Computed values

CsRbPtI$_6$ (F$\bar{4}$3m), -1.6% isotropic strain within the (111) plane; r2SCAN (remark: doubtful); hole mass (harmonic mean over directions) 0.838 m_e
LuInGa$_2$O$_6$ (P$\bar{3}$m1), -3% isotropic strain within the (0001) plane; PBEsol; volume 11.3 Å³ per atom
Mg$_5$STe$_4$ (R3m); PBEsol; volume 31.0 Å³ per atom
LiNbO3-type magnesium metasilicate; HSE06@PBE; calculated band gap 7.00 eV [experiment: MgSiO3 (enstatite, Pbca): band gap = 8.8 eV (300 K, normal-incidence specular reflectance)]
Sr2IrPdO6 (I4/m), on the lattice of Sr2IrNiO6; PBE; net moment 0.19 μB per atom
In$_4$SbBi$_3$ (Pmma), Pmma-ordered, unlike-pair fraction 25%; PBE; density 8.166 g/cm³; mean distance to the nearest neighbour 3.097 Å; lattice constant a 7.023 Å; lattice constant b 7.026 Å; lattice constant c 9.958 Å
BaPI (Cc), +1.6% isotropic strain within the (010) plane; PW91; energy relative to the unstrained cell 2.556 meV/atom; mean in-plane stress, positive in tension 0.685 GPa
SiSn (P63mc), at 2 GPa; PBE0@PBE; calculated smallest direct gap 1.331 eV
NaAuClBr (R3m), at the lattice parameters of NaAgClBr; PBE; lowest optical phonon at the zone centre (negative if imaginary) -52.64 cm⁻¹
Fe2Co7Ni (P3m1), +3% biaxial strain in the (0001) plane; MEAM (force field); energy relative to the unstrained cell 19.89 meV/atom; mean in-plane stress, positive in tension 8.906 GPa
GeSi$_9$ (Cm); SCAN; volume 20.2 Å³ per atom
hcp Mg (P63/mmc), at 4 GPa; r2SCAN; density of states within about 0.2 eV of the Fermi level 0.360 states/eV per atom; melting point 1331 K [experiment: Mg (P63/mmc) at ambient pressure: melting point = 923 K (99.8% Mg)]
BaCaTi$_2$O$_6$ (Pmm2), uniaxially strained by +4.5% along [010], zero transverse strain; r2SCAN (remark: doubtful); energy relative to the unstrained cell 19.76 meV/atom
WVC$_2$ (Pmm2); MACE-MPA-0 (machine-learned potential); volume 9.8 Å³ per atom
Y2PTe2S (P-3m1), at 4 GPa; PET-OMat-S (machine-learned potential); volume 23.3 Å³ per atom
Rb$_2$Cs$_2$Se$_3$S$_3$ (Cm); HSE06+D3(BJ); calculated band gap 1.98 eV
iron(II) bromide, 2D sheet, at the lattice parameters of CuBr$_2$; PBE; mean distance to the nearest neighbour 2.518 Å; height between the outermost atoms 2.897 Å; mean distance from the Fe site to its 4 nearest neighbours 2.518 Å
Nb2ZrMoO8 (Pmm2), -1.5% uniaxial strain along [010]; PBE; density of states within about 0.4 eV of the Fermi level 0.826 states/eV per atom
GaTe, sheet; SCAN; mean electron mass 0.27 electron masses
delta-Ni$_5$Ga$_3$, +2% uniaxial strain parallel to [100]; PET-OMat-S (machine-learned potential); energy relative to the unstrained cell 1.349 meV/atom; uniaxial stress, positive in tension 1.888 GPa
WReO$_6$ (P4/mmm); revPBE; bulk modulus 241 GPa
Cd$_3$HgZnTe$_5$ (Cm); PBEsol; bulk modulus 43 GPa
MgHg$_2$ZnSe$_4$ (Pmm2); MACE-MPA-0 (machine-learned potential) (remark: without LO-TO splitting); top optical phonon 280 cm⁻¹
TiFe (Pm$\bar{3}$m); SevenNet-l3i5 (machine-learned potential); volume 12.9 Å³ per atom [experiment: volume = 13.18 Å³/atom (diffraction)]